Ca3 Mg1 Se4 [#221]
functional: DFT-PBEsol
bulk modulus: 54 GPa

KZn2BO3Cl2 [R32]
functional: hybrid DFT (HSE06)
volume: 21.2 Å³ per atom

Ba2 La1 Nb1 O6 [#87], [100] axis strained uniaxially by -1.6%
functional: DFT (r2SCAN)
volume: 16.1 Å³ per atom
measured: unstrained Ba2 La1 Nb1 O6 (C2/m): volume 15.61 Å³/atom (300 K, diffraction)

Hg5 S1 Se4 [#160]
functional: DFT (r2SCAN)
lowest optical phonon at the zone centre (negative if imaginary): 15.94 cm⁻¹

F5 Pd1 Rb2 [#123], biaxially strained by +1.2% in the (100) plane
functional: hybrid DFT (HSE06)
volume: 20.5 Å³ per atom

As1 Ga2 P1 [#31]
functional: GFN1-xTB (tight binding)
volume: 23.2 Å³ per atom

Br5 Cl1 Rb2 V2 [#38]
functional: hybrid DFT (HSE06)
remark: not the ground state; doubtful: it includes the strain energy of another functional's geometry
energy of mixing from RbVBr3 and RbVCl3 in the P63/mmc structure: -12.42 meV/atom

As1 Ge1 La2 Pd2 [#187], at a pressure of 4 GPa
functional: DFT (r2SCAN)
remark: without LO-TO splitting
highest zone-center phonon frequency: 222 cm⁻¹